Computed values

orthorhombic CuCoNi₂Al₄ (Pmmm) by PBE → N(E) within ~0.2 eV of EF 0.465 states/eV per atom
W2MoO9 (P4/mmm) by PBEsol → N(E) within ~0.4 eV of EF 0.120 states/eV per atom
tetragonal BaLaMn₂O₆ (P4/mmm), treated as non-magnetic by LDA → calculated E_gap 0.00 eV
trigonal HfSiC₂ (P3m1), +0.75% [11̄00]/[0001] shear strain by PBEsol → calculated E_gap 1.02 eV
rhombohedral CuCdSn₂O₆ (R3), P = 10 GPa by PBEsol → average volume per atom 11.4 Å³/atom
gamma-silver monoiodide, biaxial ε∥ = +3%, (001) plane by PBE (remark: without LO-TO splitting) → top zone-centre optical mode 88 1/cm [experiment: AgI (P63mc): highest zone-centre phonon 112 cm⁻¹ (nanostructure, Raman scattering)]
K3Sb (P63/mmc) by LDA → average volume per atom 38.7 Å³/atom [experiment: volume 42.02 Å³/atom (diffraction)]
alpha-calcium dihydride, +2.25% [001]/[100] shear strain by PBE → calculated lowest direct bandgap 3.719 eV